First-principles data

Crystal	Space group	System	expt.	Functional	Remark	Result
ordered WS₀.₂₅Se₁.₇₅	Cm	sheet, 2 layers	-	HSE06@PBE	-	calculated band gap 1.8 eV
CrCo₃O₈	R3̄m	sheet, 1 layer	-	DFT-LDA	-	net moment 0.2 μB/atom
PdNi5Al6	C2/m	(001) surface, 12.3 Å film	-	DFT (PBEsol)	-	surface energy 1.8 J/m2
yttrium orthoniobate (YNbO₄)	P2₁	-	-	r2SCAN meta-GGA	-	mean electron mass 1.77 m_e
InS	P63/mmc	sheet, 1 layer	-	PBE+D3(BJ)	-	electron affinity 4.5 eV
ordered PtS₀.₅Se₁.₅	P3m1	V(Se)[0] (site 2 of 3), 24-atom cell	-	TPSS	-	density of states within about 0.4 eV of the Fermi level 0.262 states/eV per atom
WC-type molybdenum mononitride	P6̄m2	(112̄0)-oriented surface, 8.6 Å film	MoN (phase not stated): work function = 5.33 eV (capacitor top electrode material)	DFT (PBE)	-	work function 4.3 eV
zinc blende gallium monophosphide	F4̄3m	(110)-oriented surface, 7.7 Å film	ionisation energy = 6.01 eV ((110) face)	DFT (PBE)	-	ionization energy 5.4 eV
MnFeNi	P3m1	-	-	PET-OMat-S (machine-learned potential)	-	volume 11 Å³/atom
CoPdAs	Pnma	-	-	DFT (PBEsol)	doubtful: it includes the strain energy of another functional's geometry	energy of formation -0.4 eV/atom
MgZnHF₃	Cmcm	-	-	PET-MAD-S 1.6 (machine-learned potential)	-	energy of formation -2.4 eV/atom
Pb4S2SeTe	P-1	neutral S-on-Se antisite, 32-atom cell, from the pure elements	-	r2SCAN meta-GGA	doubtful: it includes the strain energy of another functional's geometry	defect formation energy 0.0 eV
Ge7C	P3m1	-	-	rev-vdW-DF2	-	density of states within about 0.4 eV of the Fermi level 0.136 states/eV per atom
ordered NaAlSi₀.₅Ge₀.₅	P4mm	V(Al)[0], 24-atom cell	-	DFT-LDA	-	density of states within about 0.4 eV of the Fermi level 0.247 states/eV per atom
ordered In₀.₅Ga₀.₅Se	P3̄m1	sheet, 4 layers	-	PBEsol+D3(BJ)	-	calculated smallest direct gap 0.741 eV
AgI	F-43m	-	AgI (β, P63mc): shear modulus = 4.4 GPa, Young's modulus = 12 GPa	MACE-MPA-0 (machine-learned potential)	-	shear modulus (Hill average) 5.50 GPa; Young's modulus (Hill average) 15.38 GPa; elastic constant C11 28.49 GPa; elastic constant C12 23.05 GPa; elastic constant C44 8.78 GPa; highest zone-centre vibration of the computed cell 105.2 cm⁻¹
zinc-blende GaSb	F-43m	-	longitudinal speed of sound = 4.3 km/s, transverse speed of sound = 2.52 km/s, Debye temperature = 266 K (referred to 0 K)	PET-OMat-S (machine-learned potential)	-	longitudinal speed of sound in a polycrystal 4.029 km/s; transverse speed of sound in a polycrystal 2.392 km/s; elastic Debye temperature 253.8 K
Si₈CGe₇	P1	V(Si)[0] (site 3 of 4), 32-atom cell	-	r2SCAN meta-GGA	-	largest shift of a host atom 0.479 Å
AlHfN₂F	P6̄m2	(112̄0)-oriented surface, 10.0 Å film	-	PBE0@PBE	-	calculated smallest direct gap 2.336 eV
hafnium(IV) oxide (HfO₂)	P4₂/nmc	-	HfO2 (tetragonal, P42/nmc): density = 10010 kg/m³	DFT-LDA	-	lattice constant a 3.534 Å; lattice constant c 5.086 Å; density 11.01 g/cm³; mean distance to the nearest neighbour 2.055 Å; shortest distance between two atoms 2.055 Å
Ge2N2O	Cmc21	neutral N vacancy, 30-atom cell	-	DFT (PBE)	-	net spin moment of the cell 0.999 μB; largest spin moment on one atom 0.172 μB
RbLaF₄	R3̄m	-	-	PBEsol+D3(BJ)	-	elastic constant C33 70.35 GPa; elastic constant C44 23.17 GPa
Ru₂Co₃Rh	P3m1	-	-	DFT (PBEsol)	-	density of states within about 0.4 eV of the Fermi level 1.370 states/eV per atom; spin polarisation near the Fermi level -16.17 %; largest spin moment on one atom 1.427 μB
Hf2Ti2C3N	R-3m	-	-	DFT (PBEsol)	-	density of states within about 0.4 eV of the Fermi level 0.227 states/eV per atom
nickel disilicide (NiSi₂)	Fm3̄m	-	-	PW91	-	density of states within about 0.2 eV of the Fermi level 0.290 states/eV per atom; mean Fermi velocity 6.593 10⁵ m/s
monoclinic GaAlO₃	-	(100)-oriented surface, 17.5 Å film	-	DFT (PBEsol)	-	ionization energy 6.8 eV
MnFe₃	P6̄m2	(112̄0)-oriented surface, 4.9 Å film	-	DFT (PBEsol)	doubtful: the cells may differ in a second way, such as a distortion that only some of them made, so their differences needn't come from the stated change	work function 4.6 eV
ordered Hg₀.₅Zn₀.₅S₀.₅Se₀.₅	Pmm2	-	-	DFT (PBEsol)	-	lattice constant a 4.009 Å; lattice constant b 4.064 Å; lattice constant c 5.812 Å
NiFe	-	(110) film, about 10 Å thick, with Mn for the outermost Fe	-	DFT (PBEsol)	-	mean distance to the nearest neighbour 2.450 Å; height between the outermost atoms 9.095 Å; distance from a replaced site to the nearest atom of the rest of the film 2.495 Å
ordered Ba₄Hf₀.₅Zr₀.₅O₆	R3̄	-	-	DFT (PBEsol)	-	volume 18 Å³/atom
Ag2Ni3Sn2	C2/m	-	-	MACE-MPA-0 (machine-learned potential)	without LO-TO splitting	top optical phonon 199 cm-1
InSbSeTe₂	R3m	sheet, 2 layers	-	revPBE+D3(BJ)	-	electron affinity 4.8 eV